Computed values

DFT-r2SCAN run on monoclinic TiNbO3N (space group #4) finished: heat of formation = -2.59 eV/atom
DFT-HSE06 run on orthorhombic KAgS (space group #62) finished: calculated minimum vertical gap between the valence and conduction bands = 3.31 eV, calculated E_g (with SOC) = 3.23 eV
r2SCAN, with independent particles run on VW2Si6 (space group I4/mmm), gap: HSE06, wavelength: 340, period: 100, width: 30, height: 150 finished: film refractive index at 340 nm = 4.51, film k at 340 nm = 2.30
DFT-r2SCAN run on orthorhombic Mg2Sc4Zr3N9 (space group #71), spin-orbit: if heavy finished: minimum over directions of the phonon-limited resistivity ρ at 300 K (r2SCAN, with SOC correction if any) = 17.13 μΩ cm, r2SCAN electrical resistivity anisotropy ratio (max/min, including any SOC correction) = 1.41, ρ_ph(77 K) from Ziman's formula (r2SCAN, with any SOC correction) = 0.79 μΩ cm, temperature coefficient of the phonon-limited resistivity at 300 K = 0.524 % per K, τ_Drude (300 K, r2SCAN, SOC-corrected where applicable) = 21.7 fs, bare plasma frequency from the r2SCAN functional, after any correction for spin-orbit effects = 3.30 eV
a learned potential, on a structure that the potential relaxed and DFT didn't run on tetragonal NbVNi (space group #127) finished: equilibrium volume V_0 from ML force field relaxation only (no DFT relaxation) = 14.20 Å3/atom, MLIP formation energy (MLIP-relaxed structure, no DFT relaxation) = -0.068 eV/atom, energy relative to competing phases from a machine-learning potential, on a geometry optimized with the potential but not with DFT = 100 meV/atom
r2SCAN+rVV10 run on monoclinic PdSeS (space group #9) finished: average volume per atom = 19.1 Å3/atom
optB86b-vdW run on RuB2 (space group R-3m) finished: average volume per atom = 8.9 Å3/atom; vs measured: RuB2 (Pmmn): volume = 8.97 Å³/atom (diffraction)
G0W0@HSE06 run on α-magnesium hydride (space group #136), start: HSE06 finished: minimum direct G0W0 band gap with spin-orbit coupling (HSE06 starting point) = 7.46 eV, minimum direct gap minus fundamental gap (G0W0 on HSE06, with spin-orbit coupling) = 0.92 eV
DFT-r2SCAN run on monoclinic Ra2SiO4 (space group #12) finished: shear modulus G = 27 GPa, E = 72 GPa
DFT-HSE06 run on Pb2Se11 (space group P1), level: amset-hse06, length: 12, thickness: 3, oxide: 0.7, gates: 2, supply: 0.6, off: -8 finished: Fröhlich scattering rate for electrons or holes, whichever is lower = 79.1 per ps
DFT-HSE06 run on monoclinic Ca2AuP (space group #11) finished: calculated minimum vertical gap between the valence and conduction bands = 1.29 eV, crystal density = 5.37 g/cm^3, ΔE vs. competing phases = 33 meV/atom
AMSET without the carriers' screening of phonons (r2SCAN's bands fitted to HSE06's, with spin-orbit coupling) run on orthorhombic LaAsS (space group #62), temperature: 900, bands: hse06, carriers: electrons, doping: 19 finished: electron mobility at 900 K (AMSET) = 43 cm² V⁻¹ s⁻¹, μ_e (AMSET, 900 K, second-best axis) = 26 cm² V⁻¹ s⁻¹, fraction of electron scattering due to polar phonons in the pure crystal at 900 K = 90 %, electron POP scattering rate at 900 K (undoped crystal) = 123.3 per ps, μ_e (n = 10¹⁹ cm⁻³, 900 K, AMSET) = 40 cm² V⁻¹ s⁻¹, AMSET n-type conductivity at 900 K for n = 10¹⁹ cm⁻³ = 66 S/cm